hcp Re, (0001) in-plane biaxial strain of +2.4%
functional: AM05
remark: doubtful
average electron speed at the Fermi level: 4.511 10⁵ m/s

In<sub>2</sub>GaN<sub>3</sub> (space group No. 71)
functional: MACE-MPA-0 (machine-learned potential)
cell volume per atom: 11.9 A^3/atom

ScInN2 (space group R-3m)
functional: optB86b-vdW
calculated bandgap energy: 1.87 eV

magnesite (MgCO3) (space group R-3c)
functional: LDA
calculated smallest direct gap: 5.623 eV

hcp Zn
functional: GGA-PBEsol
electrical resistivity at 300 K: 5.4 μΩ-cm
expt.: resistivity = 5.92 μΩ cm (hexagonal, 298 K)

epsilon-ZrH<sub>2</sub> (space group No. 139)
functional: LDA
density of states N(E) averaged over approximately E<sub>F</sub> ± 0.2 eV: 0.192 states/eV per atom
average electron speed at the Fermi level: 4.573 10⁵ m/s
free-carrier plasma energy averaged over all directions: 3.769 eV
intraband plasma energy for polarisation parallel to the basal plane: 3.708 eV
bare c-axis plasma frequency ω<sub>p</sub>,c: 3.890 eV
ρ × λ (directional average): 19.58 10⁻¹⁶ Ω m²

Zr<sub>2</sub>CN (space group No. 160)
functional: r²SCAN
density of states N(E) averaged over approximately E<sub>F</sub> ± 0.2 eV: 0.359 states/eV per atom
average electron speed at the Fermi level: 4.762 10⁵ m/s
free-carrier plasma energy averaged over all directions: 3.948 eV
intraband plasma energy for polarisation parallel to the basal plane: 3.834 eV
bare c-axis plasma frequency ω<sub>p</sub>,c: 4.166 eV
ρ × λ (directional average): 16.84 10⁻¹⁶ Ω m²

rutile SnO<sub>2</sub> (space group No. 136), under uniaxial strain of -0.5% in the [001] direction
functional: rigid-ion Morse (force field)
E<sub>strain</sub>: 0.326 meV/atom
uniaxial stress σ (positive in tension): -1.759 GPa

LiAlSi (space group No. 216), (110) in-plane biaxial strain of -2%
functional: LDA
remark: without LO-TO splitting
highest Γ-point phonon frequency: 413 1/cm

fcc Al
functional: LDA
density of states N(E) averaged over approximately E<sub>F</sub> ± 0.4 eV: 0.402 states/eV per atom

Mo<sub>3</sub>Ni (space group No. 221)
functional: PET-OMat-S (machine-learned potential)
K<sub>0</sub>: 219 GPa

CaC2 (space group I4/mmm)
functional: MACE-MPA-0 (machine-learned potential)
K<sub>0</sub>: 65 GPa
expt.: bulk modulus = 62 GPa (CaC2-I, tetragonal, powder, in situ high-pressure XRD)

CdMg<sub>2</sub>Bi<sub>2</sub> (space group No. 164)
functional: GGA-PBEsol
calculated bandgap energy: 0.00 eV

LiBC (space group No. 194), under uniaxial strain of +1% in the [1-100] direction
functional: CHGNet 0.3.0 (machine-learned potential)
E<sub>strain</sub>: 0.820 meV/atom
uniaxial stress σ (positive in tension): 3.269 GPa

Na<sub>2</sub>HgO<sub>2</sub> (space group No. 139)
functional: LDA
cell volume per atom: 14.2 A^3/atom
expt.: volume = 15.49 Å³/atom (diffraction)

AlScIn<sub>2</sub>N<sub>4</sub> (space group No. 166)
functional: GGA-PBEsol
calculated bandgap energy: 1.69 eV